Computed values

## ordered Sn$_{0.5}$Ge$_{0.5}$ [P6$_3$mc, no. 186]
DFT (PBEsol) results
remark: doubtful
mean density of states in a window of roughly ±0.2 eV centred on E$_F$: 0.043 states/eV per atom

## anatase-type ZrO$_2$
revPBE results
theoretical min. direct gap: 4.250 eV
observed: ZrO2 (monoclinic, P21/c): smallest direct gap = 5.3 eV (electron energy loss spectroscopy)

## Sn$_5$ZnP$_2$BiAs [Amm2, no. 38]
PET-MAD-S 1.6 (machine-learned potential) results
remark: without LO-TO splitting
highest-frequency Γ mode without LO–TO splitting: 393 1/cm

## Mg$_2$SnZnO$_4$ [I4mm, no. 107], at 6 GPa
DFT (PBEsol) results
average volume per atom: 11 Å³ per atom

## Cd2SnZnO4 [Amm2], at 8 GPa
PBE+D3(BJ) results
average volume per atom: 13 Å³ per atom

## Ba3WS6 [Fm-3m]
rSCAN results
theoretical bandgap energy: 0.3 eV

## WCrN [P4/nmm, no. 129], +2% uniaxial strain along [110]
DFT (PBE) results
a-axis lattice constant: 2.996 angstrom
unit-cell parameter c: 7.290 angstrom
crystal density: 12.68 g/cm3
mean NN distance: 2.055 angstrom
minimum first-shell coordination distance d$_{min}$ of Cr: 2.018 angstrom
longest Cr bond length in the first coordination shell: 2.018 angstrom

## Mo2MnFe [P4/mmm]
MACE-MPA-0 (machine-learned potential) results
B$_0$: 193 GPa

## PtS$_2$ [P$\bar{3}$m1, no. 164]
PBE+D3(BJ) results
remark: without LO-TO splitting
highest-frequency Γ mode without LO–TO splitting: 330 1/cm
observed: PtS2 (P-3m1): highest zone-centre phonon = 343 cm⁻¹ (film, Raman)

## Ta$_2$Al$_3$C$_4$ [P6$_3$/mmc, no. 194]
r2SCAN meta-GGA results
mean density of states in a window of roughly ±0.4 eV centred on E$_F$: 0.130 states/eV per atom

## GeS$_2$ [Pa$\bar{3}$, no. 205], on the lattice of SnS2
DFT (PBE) results
mean NN distance: 2.618 angstrom
mean bond length between the Ge site and its 6 nearest neighbours: 2.618 angstrom

## ordered WGe$_{0.5}$Si$_{0.5}$Te$_4$ [Pmmm, no. 47]
r2SCAN meta-GGA results
mean density of states in a window of roughly ±0.4 eV centred on E$_F$: 0.801 states/eV per atom

## Sc2Ta2GaAs [F222]
PET-MAD-S 1.6 (machine-learned potential) results
average volume per atom: 18 Å³ per atom

## GaS, sheet, -1.6% uniaxial strain along a shortest lattice vector
DFT (PBEsol) results
E(ε) − E(0): 2.049 meV atom⁻¹

## NbSb$_2$ [C2/m, no. 12], +1.6% biaxial strain in the (010) plane, other dimensions held
MACE-MPA-0 (machine-learned potential) results
E(ε) − E(0): 9.490 meV atom⁻¹
mean in-plane stress σ$_∥$ (positive = tensile): 3.964 GPa

## Ni6Si2Ge [P-6]
DFT (PBEsol) results
crystal density: 8.066 g/cm3
mean NN distance: 2.324 angstrom
minimum first-shell coordination distance d$_{min}$ of Ni: 2.281 angstrom

## ordered Sn$_{0.5}$Ge$_{0.5}$Bi$_2$Te$_4$, ultrathin sheet
DFT (PBEsol) results
remark: doubtful: the gap is so narrow that the bands may be inverted
reciprocal of the direction-averaged inverse hole effective mass: 0.349 mₑ

## Si4GeSn3 [Cm], +1% uniaxial strain along [100]
r2SCAN meta-GGA results
average volume per atom: 26 Å³ per atom

## GeSi$_2$O$_6$ [C222, no. 21], -3% biaxial strain in the (001) plane
DFT (PBE) results
average electron effective mass: 0.54 mₑ

## ZnTe
DFT (PBE) results
remark: without LO-TO splitting
highest-frequency Γ mode without LO–TO splitting: 173 1/cm
observed: highest zone-centre phonon = 177 cm⁻¹ (zinc blende, single crystal, 300 K, off-resonance Raman)

## PdNiSn$_2$ [P2$_1$/m, no. 11]
DFT (PBEsol) results
crystal density: 9.432 g/cm3
mean NN distance: 2.569 angstrom
a-axis lattice constant: 5.927 angstrom
b lattice parameter: 3.860 angstrom
unit-cell parameter c: 6.195 angstrom
cell angle beta (conventional cell): 90.17 °

## Li$_3$Ag$_3$Sn$_2$ [Pmm2, no. 25], -2% biaxial strain in the (001) plane
r2SCAN meta-GGA results
average volume per atom: 18 Å³ per atom

## TiWCoAl$_5$ [P4/mmm, no. 123]
RPBE results
mean density of states in a window of roughly ±0.2 eV centred on E$_F$: 0.708 states/eV per atom

## Be2Zn2S3Se [P3m1]
revPBE results
reciprocal of the direction-averaged inverse hole effective mass: 0.423 mₑ

## ordered SnS$_{0.5}$Se$_{0.5}$ [Pmn2$_1$, no. 31], +0.5% uniaxial strain along [001]
rev-vdW-DF2 results
average electron effective mass: 0.18 mₑ

## ordered Zr$_{0.8}$Hf$_{0.2}$O$_2$ [R$\bar{3}$m, no. 166]
SevenNet-l3i5 (machine-learned potential) results
remark: without LO-TO splitting
highest-frequency Γ mode without LO–TO splitting: 608 1/cm

## ordered Al$_{0.5}$Ga$_{0.5}$As [Pmn2$_1$, no. 31]
SevenNet-l3i5 (machine-learned potential) results
average volume per atom: 24 Å³ per atom

## ZrSi$_5$N$_8$ [I$\bar{4}$, no. 82], -1.5% biaxial strain in the (001) plane
DFT-LDA results
a-axis lattice constant: 6.548 angstrom
unit-cell parameter c: 6.684 angstrom
crystal density: 3.983 g/cm3
mean NN distance: 1.743 angstrom
minimum first-shell coordination distance d$_{min}$ of Si: 1.693 angstrom
longest Si bond length in the first coordination shell: 1.791 angstrom

## CsMgF3 [Pm-3m]
r2SCAN meta-GGA results
average volume per atom: 15 Å³ per atom

## ordered Ba$_{0.5}$Sr$_{0.5}$TiO$_3$ [P4/mmm, no. 123]
WC results
theoretical bandgap energy: 1.7 eV
observed: Ba0.5Sr0.5TiO3 (alloy, Pm-3m): optical gap = 3.2 eV (film, spin-coated at 8000 rpm on Si, annealed at 850 C, Tauc plot from reflectance)

## Cs$_2$SnICl$_5$ [I4mm, no. 107], +1.5% biaxial strain in the (100) plane
HSE06@PBE results
theoretical bandgap energy: 2.7 eV

## zinc-blende GaAs [F-43m], +1.6% uniaxial strain along [110]
PBE+D3(BJ) results
remark: without LO-TO splitting
highest-frequency Γ mode without LO–TO splitting: 268 1/cm
observed: unstrained GaAs (F-43m): highest zone-centre phonon = 269.1 cm⁻¹ (polycrystal, 295 K, micro-Raman)